Computed values

formula; space group; system; functional; volume [Å³/atom]; observed
MoAgCl6; #148; -; PET-OMat-S (machine-learned potential); 25; -
HfZr2N; #36; -1.5% biaxial strain parallel to (010); PET-OMat-S (machine-learned potential); 18; -
Cu3Al2Sn; Amm2; -; r2SCAN; 15; -
rock-salt NaCl; #225; -; SevenNet-0 (machine-learned potential); 23; volume 21.99 Å³/atom (293 K, diffraction)